formula, symmetry, case, observed, functional, remark, calculated VBM–CBM gap [eV]
Sc3BAl2N6, No. 38, -, -, LDA, -, 0.76
MgPbSSe, P3m1, -, -, r2SCAN, -, 1.34
ordered Ge0.5Si2.5N4, No. 6, under biaxial strain of -2.4% in the (001) plane, -, SCAN, -, 4.63
TiTaO4, No. 65, at a pressure of 10 GPa, -, LAK, -, 0.00
In4Ga3P3Sb4, Cm, at 1.5 GPa, -, PBEsol, doubtful: the gap is so narrow that the bands may be crossed or inverted, 0.05
1T-tin disulfide, -, -, band gap = 2.1 eV (berndtite), PBE+D3(BJ), -, 1.23
HfZrSiO6, P3m1, on the lattice of HfZrTiO6, -, HSE06, -, 3.91
calcium carbide-III, No. 12, -, -, LDA, -, 2.11
In4PAsSb2, No. 25, -, -, PBEsol, -, 0.00
HfSnSi2O8, No. 143, at a pressure of 4 GPa, -, HSE06@PBE, -, 5.37
TiYO3, P3m1, at 20 GPa, "TiYO3 (Pnma) at ambient pressure: band gap = 0.6 eV (single crystal, 4 K, absorption onset)", PBE, -, 0.00
B1 hafnium carbide, -, [001] axis strained uniaxially by -3%, -, optB88-vdW, -, 0.00